Calculated properties

1. AlB2-type hafnium diboride [P6/mmm]: PBEsol cell volume per atom 9.7 Å^3/atom; vs observed: volume = 9.90 Å³/atom (diffraction)